Calculated properties

Pd8PI (P-4), -2% uniaxial strain along [110]
functional: PBE
cell volume per atom: 16.5 Å³ per atom

ZrSSe, ultrathin sheet
functional: HSE06
calculated min. direct gap: 2.047 eV

NiCuSe₂S₂ (P2/m)
functional: PBE
density of electronic states g(E) within roughly 0.2 eV on either side of the Fermi level: 0.549 states/eV per atom

chromium trichloride, ultrathin sheet
functional: PBEsol
largest atomic spin magnetic moment: 2.631 μ_B

VHfSiN (R3m)
functional: PBEsol
formation energy per atom: -0.94 eV/atom

Pb₃Ti₂SnO₉ (Pm), (001) in-plane biaxial strain of +0.75%
functional: r2SCAN
maximum first-shell Ti–neighbour separation r_max: 2.273 Å
lattice strain Δd/d_0 of the (001) planes: -0.517 %

L12 trinickel silicide, (001) in-plane biaxial strain of +2%
functional: PBEsol
frequency of the lowest Γ-point optical mode (negative values denote imaginary frequencies): 187.7 cm⁻¹

AlWMo₂ (P2/m), (100) in-plane biaxial strain of -1.6%
functional: EAM (force field)
total energy per atom referenced to zero strain: 8.926 meV per atom
direction-averaged in-plane stress σ_ip (positive for tension): -5.512 GPa

Mg₃CdZn₂Te₆ (Pm)
functional: SevenNet-0 (machine-learned potential)
formation energy per atom: -0.69 eV/atom

cubic PbVO3 (Pm-3m), at 12 GPa
functional: PBE
unit-cell parameter a: 3.824 Å
crystallographic density D_x: 9.089 g cm⁻³
mean distance to the closest neighbouring atom: 2.071 Å
average Pb-site bond length (12 nearest neighbors): 2.704 Å

Mg₂TiSiO₆ (R3), uniaxial strain ∥ [112̄0]: -2.4%
functional: PBEsol
calculated VBM–CBM gap: 3.34 eV

MnHg₂Ga₂ (Fmmm), (001) in-plane biaxial strain of -1.2%
functional: PBEsol
remark: not the ground state
cell volume per atom: 19.4 Å³ per atom

BaSrRu₂O₆ (Amm2), (010) in-plane biaxial strain of -0.5%
functional: rSCAN
density of electronic states g(E) within roughly 0.2 eV on either side of the Fermi level: 0.535 states/eV per atom

RuCo₂NiSi₈ (Pmmm), shear strain of +1.2% between the [010] and [100] directions
functional: PBEsol
mean distance to the closest neighbouring atom: 2.312 Å
distance from nickel to the closest atom in its first coordination shell: 2.327 Å
maximum first-shell Ni–neighbour separation r_max: 2.349 Å

Al3PAs2 (P3m1), +2.4% biaxial strain in the (0001) plane, other dimensions held
functional: PBEsol
calculated min. direct gap: 1.729 eV

MgSn₃O₄ (P4mm)
functional: PBE+D3(BJ)
formation energy per atom: -1.59 eV/atom

MnFeCoNi₅ (Pmm2), (001) in-plane biaxial strain of +1.2%
functional: PBEsol
density of electronic states g(E) within roughly 0.2 eV on either side of the Fermi level: 0.820 states/eV per atom
spin polarization near E_F: -15.35 %
largest atomic spin magnetic moment: 3.107 μ_B
total energy per atom referenced to zero strain: 2.518 meV per atom
direction-averaged in-plane stress σ_ip (positive for tension): 2.987 GPa

IrNiSi₂ (P4mm)
functional: PBEsol
remark: without LO-TO splitting
highest-frequency Γ mode without LO–TO splitting: 410 cm⁻¹

Au₂In₃Sn (R3m), uniaxial strain ∥ [11̄00]: +1%
functional: PBE+D3(BJ)
density of electronic states g(E) within roughly 0.2 eV on either side of the Fermi level: 0.356 states/eV per atom

InGaN2 (R-3m)
functional: PET-OMAD-S+D3(BJ) (machine-learned potential)
elastic stiffness constant C44: 106.1 GPa
isotropic Poisson ratio (VRH): 0.278
longitudinal wave speed c_L in a polycrystal: 6.483 km/s
polycrystalline shear wave velocity: 3.592 km/s
Debye temperature from elastic constants: 539.5 K

AlGaCO (R3m), under 5 GPa
functional: MACE-MPA-0 (machine-learned potential)
frequency of the lowest Γ-point optical mode (negative values denote imaginary frequencies): 130.3 cm⁻¹

antiperovskite Na₃OI
functional: PBE
remark: without LO-TO splitting
highest-frequency Γ mode without LO–TO splitting: 293 cm⁻¹

Pt₇NiGe₃Si₅ (Pm), (001) in-plane biaxial strain of +1.2%
functional: PBE
density of electronic states g(E) within roughly 0.4 eV on either side of the Fermi level: 0.273 states/eV per atom

Li₅Sb (R32)
functional: PET-MAD-S 1.6 (machine-learned potential)
elastic stiffness constant C11: 29.24 GPa
elastic stiffness constant C12: 25.47 GPa
elastic stiffness constant C13: 11.77 GPa
elastic stiffness constant C33: 47.33 GPa
elastic stiffness constant C44: 14.42 GPa

WGeTi (C2/m)
functional: PBE
density of electronic states g(E) within roughly 0.2 eV on either side of the Fermi level: 0.405 states/eV per atom

Zr3HfO8 (Amm2), -1.5% biaxial strain in the (001) plane
functional: PBEsol
unit-cell parameter a: 3.526 Å
b-axis lattice constant: 7.050 Å
c: 10.40 Å
crystallographic density D_x: 7.453 g cm⁻³
mean distance to the closest neighbouring atom: 2.056 Å
distance from oxygen to the closest atom in its first coordination shell: 2.046 Å

15R-ZnS (R3m)
functional: PBE
CBM effective mass: 0.16 m0
observed: ZnS (phase not stated): electron mass = 0.28 m_e (300 K)

NbSeI₂, ultrathin sheet
functional: HSE06
calculated min. direct gap: 1.416 eV

fcc Ca (Fm-3m), -2% uniaxial strain along [001]
functional: MEAM (force field)
total energy per atom referenced to zero strain: 0.565 meV per atom
uniaxial normal stress (compression negative): -0.200 GPa

Lu₃Ru₂ (P6₃/m)
functional: PET-MAD-S 1.6 (machine-learned potential)
formation energy per atom: -0.29 eV/atom

tetragonal potassium hexachlorostannate(IV)
functional: HSE06@PBE
calculated VBM–CBM gap: 4.07 eV

hexagonal gallium(III) nitride
functional: Stillinger-Weber (force field)
cell volume per atom: 11.5 Å³ per atom
observed: volume = 11.52 Å³/atom (diffraction)